Computed values

When a (10-10) film of BN (thickness ≈ 9 Å, In substituted for the outermost B) is calculated with WC, the work function Φ is 4.22 eV. We ran DFT-PBE on ordered Hf₀.₂Ti₀.₈N [No. 71] and found that its a is 3.054 Å, its cell length b is 4.322 Å, its c-axis lattice parameter is 15.27 Å, its crystal density is 7.250 g/cm^3, its mean nearest-neighbour distance is 2.132 Å and its min. internuclear distance is 2.115 Å. We ran DFT-r2SCAN on t-ZrO₂ and found that its a is 3.601 Å, its c-axis lattice parameter is 5.228 Å, its crystal density is 6.035 g/cm^3, its mean nearest-neighbour distance is 2.074 Å and its mean separation ⟨d⟩ between zirconium and its 4 closest neighbors is 2.074 Å. Experimentally, ZrO2 (P42/nmc) has a = 3.599, c = 5.159 Å (powder X-ray diffraction) and a density of 6.1 g/cm³ (tetragonal, high-temperature form). When a neutral O interstitial in wurtzite ZnO [P63mc] (36-atom cell) is calculated with DFT-PBEsol, the displacement d_max of the most displaced host atom is 0.728 Å. We ran WC on a neutral oxygen interstitial in Na-Bi compound NaBi [No. 123] (cell size N_atoms = 32) and found that its density of states within about 0.4 eV of the Fermi energy is 0.382 states/eV per atom. When the Mn-Co compound MnCo₃ [No. 221] is calculated with DFT-PBE (remark: doubtful: the run may have ended in a false, metastable or unconverged electronic or spin state), the net spin moment is 0.01 μB per atom. In experiments on Co0.75Mn0.25 (alloy, Fm-3m), the saturation moment per atom is 0.5 μB (magnetisation). When Co substituting for Fe in Bi2RuFeO6 [R3] (1 in 4) is calculated with DFT-PBEsol (remark: not the ground state), the a is 5.607 Å, the c-axis lattice parameter is 13.09 Å, the mean distance between the dopant and its 6 nearest neighbours is 1.979 Å and the ΔV_atom/V_atom is -1.847 %. We ran DFT-PBEsol on a neutral cobalt vacancy (next to 8 Co) in Co-Al compound Co₂Al [No. 164] (cell size N_atoms = 36) and found that its density of states within about 0.4 eV of the Fermi energy is 0.990 states/eV per atom, its spin polarization near EF is -47.40 %, its net spin magnetic moment per cell is 18.72 μB and its maximum spin magnetic moment on a single atom is 1.743 μB. We ran DFT-PBE on tungsten nitride (WN) [No. 194] and found that its volume is 10.1 Å³ per atom. When WN (P-6m2) is measured, the volume is 10.23 Å³/atom (diffraction). When a neutral nitrogen vacancy (next to 4 Si) in ordered Ge₀.₅Si₂.₅N₄ [No. 166] (cell size N_atoms = 28) is calculated with DFT-PBE, the average outward displacement of the defect's nearest neighbors is 0.035 Å and the displacement d_max of the most displaced host atom is 0.054 Å. When a sheet of ordered GeSb₂Se₀.₅Te₃.₅ [No. 8] (1 layer thick) is calculated with rev-vdW-DF2, the calculated bandgap energy is 0.53 eV. We ran DFT-PBE on cobalt at the sodium position in B1 NaF (sublattice concentration 1/16) and found that its net spin magnetic moment per cell is 2.073 μB and its maximum spin magnetic moment on a single atom is 2.020 μB. When the (10-10) surface of LaPd2Zn [P63/mmc] (3.8 Å film) is calculated with DFT-r2SCAN, the density of states within about 0.2 eV of the Fermi energy is 0.631 states/eV per atom. When orthorhombic perovskite SrHfO₃ [No. 62] is calculated with DFT-PBEsol, the calculated bandgap energy is 4.26 eV. When SrHfO3 (Pnma) is measured, the band gap is 6.1 eV (film, spectroscopic ellipsometry). We ran r2SCAN+D3(BJ) on a sheet of Sb₂Se₂Te [No. 166] (1 layer thick) and found that its E_f is -0.14 eV per atom. When a sheet of Ge2SSe [P21/m] (2 layers) is calculated with rev-vdW-DF2, the valence band maximum below the vacuum level is 4.88 eV. Measurements on Ge2SSe (alloy, Pnma) find an ionisation energy of 5.6 eV (XPS). When WMo3 [C2/m] is calculated with MACE-MPA-0 (machine-learned potential), the GH is 122.2 GPa, the VRH Young's modulus is 325.8 GPa, the VRH Poisson's ratio is 0.333, the longitudinal wave speed cL in a polycrystal is 6.266 km s⁻¹, the aggregate shear-wave velocity VS is 3.137 km s⁻¹ and the θD from the mean sound velocity is 417.8 K. When a (101̄0)-oriented surface of ordered Mg₀.₅Zn₀.₅O [No. 166] (t_film = 4.4 Å) is calculated with HSE06@PBE, the valence band maximum below the vacuum level is 5.65 eV. We ran MACE-MPA-0 (machine-learned potential) on a (112̄0)-oriented surface of potassium mercury antimonide (KHgSb) [No. 194] (t_film = 4.8 Å) and found that its surface energy γ is 0.32 J/m². When a (0001)-oriented surface of hexagonal PrH₃O₃ (t_film = 7.5 Å) is calculated with DFT-PBE, the maximum spin magnetic moment on a single atom is 1.932 μB. We ran LAK on a neutral Rh vacancy in RuRhCoAl3 [Amm2] (24-atom cell, from the pure elements) (remark: doubtful: it includes the strain energy of another functional's geometry) and found that its defect formation enthalpy ΔHf is 2.72 eV. When ordered In₀.₅Ga₀.₅AlO₃ [No. 146] is calculated with DFT-PBEsol, the static k value is 12.9. We ran DFT-r2SCAN on a neutral palladium vacancy in Bi-Pd compound BiPd [No. 194] (cell size N_atoms = 32) and found that its average outward displacement of the defect's nearest neighbors is -0.045 Å and its displacement d_max of the most displaced host atom is 0.068 Å. When a neutral germanium vacancy in beta-Ge₃N₄ [No. 176] (cell size N_atoms = 28) is calculated with DFT-PBEsol, the net spin magnetic moment per cell is 4 μB. We ran WC on Ca2HfZrS6 [R3] and found that its excess enthalpy over a mechanical mixture of R32 CaZrS₃ and R32 CaHfS₃ is -0.131 meV atom⁻¹. We ran vdW-DF-cx on Ta2PdSe6 [C2/m] and found that its calculated bandgap energy is 0.00 eV. As measured, it has a band gap of 0 eV (a metal, no gap). We ran DFT-PBE on a neutral oxygen interstitial in cadmium telluride (CdTe) (cell size N_atoms = 32) and found that its displacement d_max of the most displaced host atom is 0.513 Å. When a (110)-oriented surface of ordered Hf₀.₅Ti₀.₅GeSi [No. 22] (t_film = 6.5 Å) is calculated with DFT-PBE, the density of states within about 0.2 eV of the Fermi energy is 0.468 states/eV per atom. When a (11-20) film of aluminum boride (AlB₂) (thickness ≈ 8 Å, Mn substituted for the outermost Al) is calculated with DFT (LDA), the calculated bandgap energy is 0.00 eV. We ran DFT-PBE on GaAlNAs [No. 25] and found that its a is 3.546 Å, its cell length b is 3.669 Å and its c-axis lattice parameter is 5.088 Å. When antimony at the germanium position (site 1 of 2) in SnZrGe₂Si₂N₈ [No. 6] (sublattice concentration 1/6) is calculated with r2SCAN+D3(BJ) (remark: doubtful: it includes the strain energy of another functional's geometry), the substitutional energy is 3.12 eV. We ran r2SCAN+rVV10 on a sheet of C [No. 69] (2-layer stack) and found that its cleavage energy is 0.39 J/m².